First-principles data

1. wurtzite BeO [P63mc]: r²SCAN+rVV10 volume per atom 6.8 Å^3/atom [measured: volume 6.90 Å³/atom (diffraction)]
2. Mo3P7 [Im-3m]: r²SCAN calculated density 5.52 g/cm^3, E_coh 4.38 eV per atom, total DOS at the Fermi energy 0.287 per eV per atom
3. Si (top layer: 28.5 nm, [P] = 3.1×10¹⁹ cm⁻³, substrate: [B] = 2×10¹⁷ cm⁻³, anneal: 0.028 s at 1250 °C): r²SCAN solubility by mass action in a pair-diffusion simulation active dopant concentration at the surface 3.06 10¹⁹ cm⁻³
4. TiO(SO4) [C2/c], (110) surface plane: r²SCAN+rVV10 ionization potential 9.23 eV
5. zeolitic BPO4 (framework code ATS, P = 3 bar, T = 412 K), N2 containing 5% Cl2, depressurized to 0.02 bar: our DFT code (PBE-D4) working capacity Δq 0.583 mmol/g
6. GaOCl [Pca21]: HSE calculated minimum vertical gap between the valence and conduction bands 4.34 eV
7. CaAgP3O9 [P-1]: r²SCAN self-trapped hole (STH) binding energy 1.08 eV, self-trapped hole level depth 2.29 eV
8. SrIF [P4/nmm]: vdW-DF3-opt2 net magnetic moment μ 0.00 μB/atom
9. Ca2NiMnO6 [R3]: r²SCAN+U (remark: the magnetic order is undecided) largest site-resolved magnetic moment 2.63 μ_B, magnetization 0.31 T, min(E_non-FM) − E_FM 0.0 meV per magnetic atom
10. Li2SrMo2N4 [R-3m]: r²SCAN net magnetic moment μ 0.00 μB/atom
11. WNiSi [Cmcm]: r²SCAN net magnetic moment μ 0.00 μB/atom
12. ThNi2Ge2 [I4/mmm]: r²SCAN calculated density 9.81 g/cm^3, E_compound − E_competing phases 21 meV atom⁻¹, E_coh 5.32 eV per atom, total DOS at the Fermi energy 0.50 per eV per atom
13. CaMn2O5 [C2/m]: r²SCAN+U calculated VBM–CBM gap 2.02 eV
14. LaThAu2 [Amm2]: r²SCAN calculated density 11.73 g/cm^3, E_compound − E_competing phases 17 meV atom⁻¹, E_coh 4.95 eV per atom, total DOS at the Fermi energy 0.85 per eV per atom
15. orthorhombic antiperovskite Ca3PN(001) surface: r²SCAN+rVV10 surface energy per unit area 1.03 J/m²
16. MgRh6As4 [P-6m2]: GGA-PBE calculated VBM–CBM gap 0.00 eV
17. KNaGdTaO5 [P4/nmm], interstitial oxygen (O_i): r²SCAN binding energy of a single interstitial O atom -0.55 eV, effective volume of one added oxygen atom 9.3 Å³, change in total cell magnetisation on addition of one oxygen atom 0.00 μ_B
18. Pt/Pd(111) at 250 °C and 10000 Pa: RPBE (remark: counted from water less hydrogen) energy of O* 1.41 eV
19. niccolite (NiAs): GGA-PBE ΔE_f -0.28 eV per atom [measured: formation enthalpy -72 kJ/mol (hexagonal, 298 K)]
20. BMe(CF3)(SMe), 300 °C: our DFT code (PBE-D3) ΔE of reaction on oxide -0.36 eV, log₁₀ S (selectivity for oxide) -0.58, log10 hole-coating exposure (Pa·s) 2.11, log10 of the fractional coverage of the slower surface -0.20
21. hexagonal Y2O2S [P-3m1], (01-11) surface: r²SCAN surface energy per unit area 0.81 J/m²
22. Pa3Bi [I4/mmm], (101) surface: r²SCAN+rVV10 workfunction 3.83 eV
23. H|Si2Ge1|H at −1.5% strain with 20×10¹² electrons per cm²: our DFT code (LDA, charged gate) electric-field-induced change in E_g -87 meV, capacitance-equivalent oxide thickness 1.64 nm
24. hurlbutite (CaBe2(PO4)2): r²SCAN volume per atom 10.9 Å^3/atom [measured: volume 10.93 Å³/atom (diffraction)]
25. B2 RuGa [Pm-3m]: GGA-PBE volume per atom 13.9 Å^3/atom [measured: volume 13.64 Å³/atom (diffraction)]
26. AgCuZnBr4 [Pc]: GGA-PBEsol volume per atom 26.7 Å^3/atom
27. WSiAs [C2/m]: r²SCAN+rVV10 ΔE_f -0.10 eV per atom
28. Si in Ge(001) at −4% strain under Bi at Δμ = −0.52 eV: our DFT code (r²SCAN) surface energy per unit area 0.955 J/m², mean surface stress ⟨f⟩ -0.929 N/m, distance to the nearest boundary in the phase diagram 0.096 eV, segregation energy E_seg 0.0986 eV
29. GaSb, doped with 10^18.85 cm⁻³ Zn, grown at 625 °C with anion share 1 and 10^−3 bar of hydrogen, annealed at 500 °C: VASP (PBEsol with hybrid band edges) log₁₀ of the free-hole density n_h in cm⁻³ 18.85, acceptor ionization energy E_A 0.0107 eV, log₁₀(solubility/cm⁻³) 20.45, chemical-potential supersaturation -0.725 eV
30. Th2N2Te [P-3m1], (01-11) surface: r²SCAN+rVV10 ionization potential 4.35 eV
31. TbThAl4 [F-43m]: r²SCAN ΔE_f -0.51 eV per atom
32. KRaAs [F-43m]: r²SCAN+rVV10 net magnetic moment μ 0.00 μB/atom